Sn4SSeTe2 (Pm) by HLE17 => hole conductivity effective mass (directional harmonic mean) 0.299 m0
CsCaP (P4/nmm), biaxially strained by +1% in the (001) plane, cell otherwise fixed by DFT (r2SCAN) => static dielectric constant ε_0 12
ordered BaS0.25Se0.75 (R-3m) by r2SCAN+D4 => E_form -2.4 eV atom⁻¹
ZrTiTa2Mo6 (Amm2) by hybrid DFT (HSE06) => computed energy gap 0.0 eV
GaAl2Sb3 (Pmn21) by DFT (r2SCAN) => lowest optical phonon frequency at Γ (imaginary shown as negative) 47.32 cm-1, orientation-averaged phonon thermal conductivity at 300 K 38.36 W/m-K, orientation-averaged phonon thermal conductivity at 300 K for isotopically pure material 39.16 W/m-K
Zr3CuPd2Al3 (P-62m) by optB88-vdW => E_form -0.7 eV atom⁻¹
Ta2O5 (Cmmm), under biaxial strain of +1.2% in the (100) plane by r2SCAN+rVV10 => strain energy E_s 6.212 meV atom⁻¹, ⟨σ_∥⟩ (tension positive) 5.946 GPa
SnSi4C (Imm2), under an applied pressure of 12 GPa by r2SCAN+SOC => mean density of states in a window of roughly ±0.2 eV centred on E_F 0.206 states/eV per atom
Cu4Bi (I4/m) by DFT-PBEsol => volumetric mass density 10.54 g/cm3, average nearest-neighbor distance 2.572 Å, unit-cell edge length a 6.290 Å, c-axis lattice parameter 3.688 Å, mean bond length between the Bi site and its 12 nearest neighbours 2.800 Å
Sc2InAlN4 (R-3m), -1.5% biaxial strain in the (0001) plane by DFT-PBEsol => computed direct band gap 1.887 eV
Al6P5Sb (P3m1) by DFT (r2SCAN) => computed direct band gap 0.815 eV
Co3Al (Fm-3m) by PBEsol+DMFT => largest long-lived d-shell local moment in the paramagnetic state 1.591 μ_B, highest instantaneous on-site magnetic moment of the d electrons 1.868 μ_B, mass enhancement m*/m 5.217
V3Mo3Ge2Si (P-62m) by DFT-PBEsol => mean density of states in a window of roughly ±0.2 eV centred on E_F 0.540 states/eV per atom, polycrystalline shear modulus in the Voigt-Reuss-Hill approximation 90.23 GPa, Hill-averaged Young's modulus 237.8 GPa, elastic modulus C11 354.4 GPa, elastic modulus C12 182.1 GPa, elastic modulus C13 151.4 GPa
La2LiZnSi2 (P-6m2), on the lattice of La2CuZnSi2 by DFT (r2SCAN) (remark: doubtful: two programs disagree under PBEsol) => ρλ along the c-axis 35.93 10⁻¹⁶ Ω m²
Tl2SrPb2Se4 (C2/m), constrained to the Cs2SrPb2Se4 lattice by hybrid DFT (HSE06) => computed direct band gap 2.046 eV
BeHgZnSe3 (Imm2) by DFT-PBEsol => electron effective mass 0.08 m0
Li2Ta2SeS3 (P3m1), +1.5% uniaxial strain along [1-100], other dimensions held by DFT-PBEsol => strain energy E_s 2.208 meV atom⁻¹, uniaxial stress σ (positive in tension) 2.938 GPa
GaAl2P3 (P3m1), +3% uniaxial strain parallel to [0001] by GW (G₀W₀@PBE) => computed direct band gap 2.845 eV
Ga3Al2PAs4 (R3m), under uniaxial strain of -2.4% in the [11-20] direction, other dimensions fixed by hybrid DFT (HSE06) => computed energy gap 1.8 eV
Mg5ZnO6 (R32), under biaxial strain of -0.5% in the (0001) plane by OFR2 => volume per atom 11 A^3/atom
L10 AuCu (P4/mmm), +2% uniaxial strain along [100], other dimensions held by EAM (force field) (remark: without LO-TO splitting) => ω_max(Γ) 205 cm-1
AlB2-type TaB2 (P6/mmm) by HSEsol => volume per atom 9 A^3/atom; vs experiment: volume = 8.81 Å³/atom (diffraction)
SrRu2O6 (P-31m), under biaxial strain of -1.6% in the (10-10) plane by r2SCAN+rVV10 => volume per atom 13 A^3/atom
LaSc2AlN4 (Pmmm) by r2SCAN+SOC => volume per atom 12 A^3/atom